trigonal cadmium metaarsenate (P-31m), uniaxial strain ε = +1.5% along [0001]
functional: PET-OMAD-S (machine-learned potential)
Tr(κL)/3 at 300 K: 8.697 W m⁻¹ K⁻¹
κph(300 K) perpendicular to the c axis: 10.79 W m⁻¹ K⁻¹
κL along the c axis at 300 K: 4.523 W m⁻¹ K⁻¹
mean phonon thermal conductivity κph at 300 K, excluding phonon-isotope scattering: 8.796 W m⁻¹ K⁻¹

rock-salt NaCl (Fm-3m), at 4 GPa
functional: PET-OMat-S (machine-learned potential)
remark: doubtful
Tr(κL)/3 at 300 K: 9.440 W m⁻¹ K⁻¹
mean phonon thermal conductivity κph at 300 K, excluding phonon-isotope scattering: 9.638 W m⁻¹ K⁻¹
experiment: NaCl (Fm-3m) at ambient pressure: thermal conductivity 7 W/(m K) (255 K)

trigonal SrCd2P2 (P-3m1)
functional: PET-OMat-S (machine-learned potential)
Tr(κL)/3 at 300 K: 3.190 W m⁻¹ K⁻¹
κph(300 K) perpendicular to the c axis: 3.454 W m⁻¹ K⁻¹
κL along the c axis at 300 K: 2.662 W m⁻¹ K⁻¹
mean phonon thermal conductivity κph at 300 K, excluding phonon-isotope scattering: 3.250 W m⁻¹ K⁻¹

rock-salt barium sulfide (Fm-3m)
functional: PBEsol
Tr(κL)/3 at 300 K: 7.293 W m⁻¹ K⁻¹
mean phonon thermal conductivity κph at 300 K, excluding phonon-isotope scattering: 7.330 W m⁻¹ K⁻¹

rorisite (CaFCl) (P4/nmm), +3% biaxial strain in the (001) plane
functional: PET-OMat-S (machine-learned potential)
Tr(κL)/3 at 300 K: 1.572 W m⁻¹ K⁻¹
κph(300 K) perpendicular to the c axis: 1.781 W m⁻¹ K⁻¹
κL along the c axis at 300 K: 1.154 W m⁻¹ K⁻¹
mean phonon thermal conductivity κph at 300 K, excluding phonon-isotope scattering: 1.577 W m⁻¹ K⁻¹

zinc-blende beryllium selenide
functional: PET-OMAD-S (machine-learned potential)
Tr(κL)/3 at 300 K: 110.0 W m⁻¹ K⁻¹
mean phonon thermal conductivity κph at 300 K, excluding phonon-isotope scattering: 241.0 W m⁻¹ K⁻¹

MgZnAl4O8 (F-43m)
functional: PET-OMAD-S (machine-learned potential)
Tr(κL)/3 at 300 K: 22.83 W m⁻¹ K⁻¹
mean phonon thermal conductivity κph at 300 K, excluding phonon-isotope scattering: 23.57 W m⁻¹ K⁻¹

cadmium telluride
functional: PBEsol
remark: doubtful
Tr(κL)/3 at 300 K: 6.203 W m⁻¹ K⁻¹
mean phonon thermal conductivity κph at 300 K, excluding phonon-isotope scattering: 6.354 W m⁻¹ K⁻¹
experiment: thermal conductivity 6.3 W/(m K)

cubic HfNiGe (F-43m), biaxial ε∥ = -3.6%, (001) plane
functional: PET-OMat-S (machine-learned potential)
Tr(κL)/3 at 300 K: 18.23 W m⁻¹ K⁻¹
κph(300 K) perpendicular to the c axis: 19.28 W m⁻¹ K⁻¹
κL along the c axis at 300 K: 16.12 W m⁻¹ K⁻¹
mean phonon thermal conductivity κph at 300 K, excluding phonon-isotope scattering: 18.97 W m⁻¹ K⁻¹

MgZn3S4 (P-43m)
functional: PBEsol
Tr(κL)/3 at 300 K: 20.50 W m⁻¹ K⁻¹
mean phonon thermal conductivity κph at 300 K, excluding phonon-isotope scattering: 21.61 W m⁻¹ K⁻¹

aluminum nitride, uniaxial strain ε = -3% along [1-100]
functional: PET-MAD-S 1.6 (machine-learned potential)
Tr(κL)/3 at 300 K: 298.4 W m⁻¹ K⁻¹
κph(300 K) perpendicular to the c axis: 302.6 W m⁻¹ K⁻¹
κL along the c axis at 300 K: 289.8 W m⁻¹ K⁻¹
mean phonon thermal conductivity κph at 300 K, excluding phonon-isotope scattering: 298.7 W m⁻¹ K⁻¹
experiment: unstrained AlN (P63mc): thermal conductivity 260 W/(m K) (ceramic, >99.8% purity), thermal conductivity 170 W/(m K) (manufacturer's data), thermal conductivity 170 W/(m K) (packaging ceramic)

rock-salt magnesium selenide (Fm-3m)
functional: PBEsol
Tr(κL)/3 at 300 K: 11.95 W m⁻¹ K⁻¹
mean phonon thermal conductivity κph at 300 K, excluding phonon-isotope scattering: 12.30 W m⁻¹ K⁻¹

orthorhombic Li6BiSb (Pmmn), 2/2 superlattice
functional: PBEsol
Tr(κL)/3 at 300 K: 1.651 W m⁻¹ K⁻¹
mean phonon thermal conductivity κph at 300 K, excluding phonon-isotope scattering: 1.659 W m⁻¹ K⁻¹

antifluorite sodium selenide
functional: PET-MAD-S 1.6 (machine-learned potential)
Tr(κL)/3 at 300 K: 4.716 W m⁻¹ K⁻¹
mean phonon thermal conductivity κph at 300 K, excluding phonon-isotope scattering: 4.775 W m⁻¹ K⁻¹

hexagonal LaCl3 (P63/m), -4.5% biaxial strain in the (0001) plane
functional: PET-OMat-S (machine-learned potential)
Tr(κL)/3 at 300 K: 2.138 W m⁻¹ K⁻¹
κph(300 K) perpendicular to the c axis: 1.849 W m⁻¹ K⁻¹
κL along the c axis at 300 K: 2.717 W m⁻¹ K⁻¹
mean phonon thermal conductivity κph at 300 K, excluding phonon-isotope scattering: 2.153 W m⁻¹ K⁻¹

MgAgAs-type hafnium nickel tin, biaxial ε∥ = +1.2%, (001) plane
functional: PET-OMAD-S (machine-learned potential)
Tr(κL)/3 at 300 K: 13.63 W m⁻¹ K⁻¹
κph(300 K) perpendicular to the c axis: 13.18 W m⁻¹ K⁻¹
κL along the c axis at 300 K: 14.55 W m⁻¹ K⁻¹
mean phonon thermal conductivity κph at 300 K, excluding phonon-isotope scattering: 13.96 W m⁻¹ K⁻¹
experiment: unstrained HfNiSn (F-43m): thermal conductivity 6.7 W/(m K) (300 K), thermal conductivity 12 W/(m K) (300 K); unstrained HfNiSn (half-Heusler, F-43m): thermal conductivity 6.7 W/(m K) (298 K)

anatase-type zirconium dioxide
functional: PET-OMat-S+D3(BJ) (machine-learned potential)
Tr(κL)/3 at 300 K: 11.62 W m⁻¹ K⁻¹
κph(300 K) perpendicular to the c axis: 14.09 W m⁻¹ K⁻¹
κL along the c axis at 300 K: 6.681 W m⁻¹ K⁻¹
mean phonon thermal conductivity κph at 300 K, excluding phonon-isotope scattering: 11.73 W m⁻¹ K⁻¹
experiment: ZrO2 (cubic, Fm-3m): thermal conductivity 2 W/(m K) (ceramic); ZrO2 (phase not stated): thermal conductivity 1.98 W/(m K) (ceramic), thermal conductivity 2 W/(m K) (ceramic, stabilised)

trigonal MgZnO2 (P3m1), uniaxial strain ε = +3% along [0001]
functional: PET-OMAD-S (machine-learned potential)
Tr(κL)/3 at 300 K: 39.46 W m⁻¹ K⁻¹
κph(300 K) perpendicular to the c axis: 42.94 W m⁻¹ K⁻¹
κL along the c axis at 300 K: 32.51 W m⁻¹ K⁻¹
mean phonon thermal conductivity κph at 300 K, excluding phonon-isotope scattering: 42.64 W m⁻¹ K⁻¹

zinc-blende aluminum phosphide (F-43m), biaxial ε∥ = +1%, (001) plane
functional: PET-MAD-S 1.6 (machine-learned potential)
Tr(κL)/3 at 300 K: 110.9 W m⁻¹ K⁻¹
κph(300 K) perpendicular to the c axis: 111.2 W m⁻¹ K⁻¹
κL along the c axis at 300 K: 110.2 W m⁻¹ K⁻¹
mean phonon thermal conductivity κph at 300 K, excluding phonon-isotope scattering: 110.9 W m⁻¹ K⁻¹
experiment: unstrained AlP (F-43m): thermal conductivity 0.9 W/(cm K) (300 K); unstrained AlP (sphalerite, F-43m): thermal conductivity 92 W/(m K) (300 K); unstrained AlP (zincblende, F-43m): thermal conductivity 90 W/(m K) (298 K)

AlPO4 (I-4), at 4 GPa
functional: PET-MAD-S 1.6 (machine-learned potential)
Tr(κL)/3 at 300 K: 9.458 W m⁻¹ K⁻¹
κph(300 K) perpendicular to the c axis: 9.986 W m⁻¹ K⁻¹
κL along the c axis at 300 K: 8.400 W m⁻¹ K⁻¹
mean phonon thermal conductivity κph at 300 K, excluding phonon-isotope scattering: 9.462 W m⁻¹ K⁻¹

GaScN2 (R-3m)
functional: PET-MAD-S 1.6 (machine-learned potential)
Tr(κL)/3 at 300 K: 4.692 W m⁻¹ K⁻¹
κph(300 K) perpendicular to the c axis: 5.528 W m⁻¹ K⁻¹
κL along the c axis at 300 K: 3.022 W m⁻¹ K⁻¹
mean phonon thermal conductivity κph at 300 K, excluding phonon-isotope scattering: 4.699 W m⁻¹ K⁻¹

tetragonal Al3PSb2 (I-4m2)
functional: PET-MAD-S 1.6+D3(BJ) (machine-learned potential)
Tr(κL)/3 at 300 K: 29.72 W m⁻¹ K⁻¹
κph(300 K) perpendicular to the c axis: 32.43 W m⁻¹ K⁻¹
mean phonon thermal conductivity κph at 300 K, excluding phonon-isotope scattering: 30.27 W m⁻¹ K⁻¹

rock-salt SrTe (Fm-3m), at 2 GPa
functional: PET-MAD-S 1.6 (machine-learned potential)
Tr(κL)/3 at 300 K: 12.78 W m⁻¹ K⁻¹
mean phonon thermal conductivity κph at 300 K, excluding phonon-isotope scattering: 13.20 W m⁻¹ K⁻¹

tetragonal Ga2AlP2N (I-4m2)
functional: PET-OMat-S (machine-learned potential)
remark: doubtful
Tr(κL)/3 at 300 K: 22.62 W m⁻¹ K⁻¹
κph(300 K) perpendicular to the c axis: 24.41 W m⁻¹ K⁻¹
mean phonon thermal conductivity κph at 300 K, excluding phonon-isotope scattering: 23.13 W m⁻¹ K⁻¹

hexagonal lanthanum oxysulfide, under 4 GPa
functional: PET-OMat-S+D3(BJ) (machine-learned potential)
Tr(κL)/3 at 300 K: 15.37 W m⁻¹ K⁻¹
κph(300 K) perpendicular to the c axis: 16.69 W m⁻¹ K⁻¹
κL along the c axis at 300 K: 12.72 W m⁻¹ K⁻¹
mean phonon thermal conductivity κph at 300 K, excluding phonon-isotope scattering: 15.39 W m⁻¹ K⁻¹
experiment: La2O2S (hexagonal, P-3m1) at ambient pressure: thermal conductivity 0.05 W/(cm K) (single crystal)

zinc-blende beryllium sulfide, uniaxial strain ε = +2.4% along [111]
functional: PET-MAD-S 1.6 (machine-learned potential)
Tr(κL)/3 at 300 K: 133.4 W m⁻¹ K⁻¹
κph(300 K) perpendicular to the c axis: 137.9 W m⁻¹ K⁻¹
κL along the c axis at 300 K: 124.4 W m⁻¹ K⁻¹
mean phonon thermal conductivity κph at 300 K, excluding phonon-isotope scattering: 143.2 W m⁻¹ K⁻¹

delafossite cuprous aluminate (R-3m)
functional: PET-OMAD-S (machine-learned potential)
Tr(κL)/3 at 300 K: 46.12 W m⁻¹ K⁻¹
κph(300 K) perpendicular to the c axis: 42.43 W m⁻¹ K⁻¹
κL along the c axis at 300 K: 53.52 W m⁻¹ K⁻¹
mean phonon thermal conductivity κph at 300 K, excluding phonon-isotope scattering: 46.68 W m⁻¹ K⁻¹
experiment: thermal conductivity 3.5 W/(m K) (delafossite, 298 K), thermal conductivity 3.5 W/(m K) (delafossite, 298 K, bulk material)

spinel cadmium thioaluminate (Fd-3m)
functional: PET-OMAD-S (machine-learned potential)
Tr(κL)/3 at 300 K: 7.057 W m⁻¹ K⁻¹
mean phonon thermal conductivity κph at 300 K, excluding phonon-isotope scattering: 7.139 W m⁻¹ K⁻¹

rhombohedral Sc3InN4 (R-3m)
functional: PET-OMAD-S (machine-learned potential)
Tr(κL)/3 at 300 K: 11.30 W m⁻¹ K⁻¹
κph(300 K) perpendicular to the c axis: 13.24 W m⁻¹ K⁻¹
κL along the c axis at 300 K: 7.432 W m⁻¹ K⁻¹
mean phonon thermal conductivity κph at 300 K, excluding phonon-isotope scattering: 11.31 W m⁻¹ K⁻¹

trigonal CaBe2P2 (P-3m1)
functional: PET-OMat-S (machine-learned potential)
Tr(κL)/3 at 300 K: 21.41 W m⁻¹ K⁻¹
κph(300 K) perpendicular to the c axis: 24.05 W m⁻¹ K⁻¹
κL along the c axis at 300 K: 16.13 W m⁻¹ K⁻¹
mean phonon thermal conductivity κph at 300 K, excluding phonon-isotope scattering: 22.05 W m⁻¹ K⁻¹

CdMg2S3 (I-4m2)
functional: PET-OMAD-S (machine-learned potential)
Tr(κL)/3 at 300 K: 8.608 W m⁻¹ K⁻¹
κph(300 K) perpendicular to the c axis: 9.945 W m⁻¹ K⁻¹
mean phonon thermal conductivity κph at 300 K, excluding phonon-isotope scattering: 8.835 W m⁻¹ K⁻¹

zinc-blende cadmium sulphide (F-43m), uniaxial strain ε = +1.2% along [111]
functional: PET-OMat-S+D3(BJ) (machine-learned potential)
Tr(κL)/3 at 300 K: 15.63 W m⁻¹ K⁻¹
κph(300 K) perpendicular to the c axis: 15.09 W m⁻¹ K⁻¹
κL along the c axis at 300 K: 16.72 W m⁻¹ K⁻¹
mean phonon thermal conductivity κph at 300 K, excluding phonon-isotope scattering: 16.53 W m⁻¹ K⁻¹
experiment: unstrained CdS (P63mc): thermal conductivity 20 W/(m K) (283 K, handbook value); unstrained CdS (greenockite, P63mc): thermal conductivity 14 W/(m K) (in the basal plane), thermal conductivity 16 W/(m K) (along c)